First-principles data

crystal & symmetry & case & theory & remark & result & observed \\
\hline
Cu3Au-type MnNi₃ & - & nickel-site copper (Cu_{Ni}), 1 in every 24 substituted & r2SCAN & - & lattice constant a 3.552 Å; mean distance from the doped site to its 12 nearest neighbours 2.523 Å; change in volume per atom 0.394 % & - \\
Ag2CuInSe4 & I-42m & - & PET-OMAD-S (machine-learned potential) & - & lowest optical phonon at the zone centre (negative if imaginary) 44.68 cm⁻¹ & - \\
Ca2Al3Se6 & C2/m & - & r2SCAN & - & mean distance from Al to its 6 nearest neighbours 2.620 Å & - \\
trigonal Fe₂Si (diiron silicide) & P3̄m1, trigonal & - & PBEsol+DMFT & - & largest lasting moment of a d shell in the paramagnet 2.319 μB; largest instantaneous moment of a d shell 2.586 μB & - \\
rhombohedral SrMo₆Se₈ & R3̄, rhombohedral & selenium-site tellurium (Te_{Se}) (3-fold site), 1 in every 16 substituted & LDA & doubtful: it includes the strain energy of another functional's geometry & substitution energy 1.14 eV & - \\
rhombohedral Hg₂Zn₅S₆Te & R3m, rhombohedral & neutral vacancy on the mercury sublattice (V_{Hg}) (site 1 of 2), calculated in a cell of 42 atoms & PBEsol & doubtful: the moment doesn't fit the electron count, so bands are partly filled on this k-mesh & net spin moment of the cell 0.633 μB; largest spin moment on one atom 0.068 μB & - \\
monoclinic La₃Pt₂Si₄ & C2/m, monoclinic & neutral platinum-on-silicon antisite (Pt_{Si}) (next to 2 Pt and 1 Si), 27-atom simulation cell, with respect to the elemental phases & r2SCAN & - & defect formation energy 0.15 eV & - \\
orthorhombic Ga₃NPAs (010) surface & Imm2, orthorhombic & 3.7 Å slab & HSE06 & - & mean distance to the nearest neighbour 2.102 Å; distance between the film's outermost nuclei 4.629 Å; shortest distance between two atoms 1.843 Å & - \\
orthorhombic NbWV₂S₈ & Pmm2, orthorhombic & neutral vacancy on the sulfur sublattice (v_{S}) (next to 2 Nb and 1 V), calculated in a cell of 24 atoms & rVV10 & - & density of states within about 0.4 eV of the Fermi level 0.509 states/eV per atom; net spin moment of the cell 0.000 μB; largest spin moment on one atom 0.000 μB & - \\
cinnabar-type mercury telluride & - & mercury-site manganese (Mn_{Hg}), 1 in every 12 substituted & HSE06 & - & calculated widest gap near the Fermi level 1.243 eV; calculated gap between filled and empty levels 1.243 eV; net spin moment of the cell 5 μB; largest spin moment on one atom 4.646 μB & undoped HgTe (F-43m): band gap 0 eV (a semimetal, at an unstated temperature) \\
TiNiSi2 & - & (100) film, about 11 Å thick (on the ordered crystal's own axes), with Zr for the outermost Ti & r2SCAN & - & work function 4.20 eV & - \\
tetragonal Ti₄MoCo₃ (110) surface & P4/mmm, tetragonal & 8.5 Å slab & EAM (force field) & - & surface energy 1.72 J/m² & - \\
orthorhombic TiCoSn & Pnma, orthorhombic & - & HSE06 & doubtful: it includes the strain energy of another functional's geometry & energy of formation -0.18 eV per atom & - \\
monoclinic Ti₂HgBr₄ & C2/m, monoclinic & - & PBEsol & - & shear modulus (Hill average) 9.68 GPa; Young's modulus (Hill average) 23.83 GPa; Poisson's ratio (Hill average) 0.232; longitudinal speed of sound in a polycrystal 2.302 km/s; transverse speed of sound in a polycrystal 1.360 km/s & - \\
CuIrRu8Ni6 & C2/m & - & LDA & - & density of states within about 0.4 eV of the Fermi level 1.357 states/eV per atom & - \\
BeZnSiGeAs4 & C2 & - & r2SCAN & - & hole mass (harmonic mean over directions) 0.215 m_e; energy of mixing from BeZnSi2As4 and BeZnGe2As4 in the C2 structure 1.239 meV/atom & - \\
orthorhombic Cu₂GeSe₂Te (100) surface & Imm2, orthorhombic & 8.1 Å slab & PBEsol & - & density of states within about 0.2 eV of the Fermi level 0.177 states/eV per atom & - \\
trigonal Sr₃Ag₂Zn₂P₄ & P3̄m1, trigonal & - & PBEsol & - & density of states within about 0.4 eV of the Fermi level 0.128 states/eV per atom & - \\
monoclinic Hf₃Zr₂Ti₂N₇ (001) surface & C2/m, monoclinic & 13.9 Å slab & OFR2 & - & work function 2.49 eV & - \\
cubic NbRuNiAl & F4̄3m, cubic & - & HISS & - & density of states within about 0.2 eV of the Fermi level 0.627 states/eV per atom; mean Fermi velocity 4.245 10⁵ m/s & - \\
monoclinic Sn₄SiGe₅ & Cm, monoclinic & neutral silicon-on-tin antisite (Si_{Sn}) (site 2 of 4), calculated in a cell of 30 atoms & revTPSS & - & density of states within about 0.4 eV of the Fermi level 0.093 states/eV per atom & - \\
tetragonal SrAu₂Zn₂ & I4/mmm, tetragonal & - & PBEsol & - & elastic constant C33 108.3 GPa; elastic constant C44 23.88 GPa; Poisson's ratio (Hill average) 0.390 & - \\
monoclinic Ni₃Se₄O₁₀Cl₂ & C2/m, monoclinic & neutral vacancy on the nickel sublattice (V_{Ni}) (site 2 of 2), calculated in a cell of 38 atoms & PBEsol & not the ground state; doubtful: the cell isn't fully relaxed & net spin moment of the cell 8 μB; largest spin moment on one atom 1.505 μB & - \\
Sc2NiAg & P4/mmm & (110) surface, 4.5 Å film & LDA & - & density of states within about 0.2 eV of the Fermi level 0.977 states/eV per atom & - \\
CaMg5Cu2 & Immm & (010) surface, 12.3 Å film & HSE06 & - & work function 3.38 eV & - \\
NaRhSe2 & R3m & - & r2SCAN & - & lattice constant a 3.768 Å; lattice constant c 20.12 Å & - \\
orthorhombic BaMgTe₂O₇ & Ama2, orthorhombic & oxygen-site arsenic (As_{O}) (site 1 of 5), 1 in every 28 substituted & r2SCAN+D3(BJ) & - & net spin moment of the cell 1 μB; largest spin moment on one atom 0.469 μB & - \\
trigonal Cs₂SrMnBr₆ (101̄0) surface & P3̄m1, trigonal & 20.0 Å slab & HSE06 & - & largest spin moment on one atom 4.674 μB & - \\
CdZn4S5 & Cm & - & r2SCAN+D4 & - & calculated widest gap near the Fermi level 2.369 eV; calculated gap between filled and empty levels 2.369 eV & CdZn4S5 (alloy, F-43m): band gap 3.25 eV (film, 190 nm, optical absorption) \\
LaY4Al2 & R-3m & - & HISS & - & density of states within about 0.2 eV of the Fermi level 0.645 states/eV per atom & - \\
rhombohedral MgIn₂VO₆ & R3, rhombohedral & neutral vacancy on the vanadium sublattice (v_{V}), calculated in a cell of 40 atoms & r2SCAN & - & density of states within about 0.4 eV of the Fermi level 0.257 states/eV per atom; spin polarisation near the Fermi level -43.46 %; net spin moment of the cell 1 μB; largest spin moment on one atom 0.221 μB & - \\
trigonal Mg₃Ag₂Ga₄Al₂ (101̄0) surface & P3̄m1, trigonal & 7.6 Å slab & HSE06 & doubtful: it includes the strain energy of another functional's geometry & surface energy 0.96 J/m² & - \\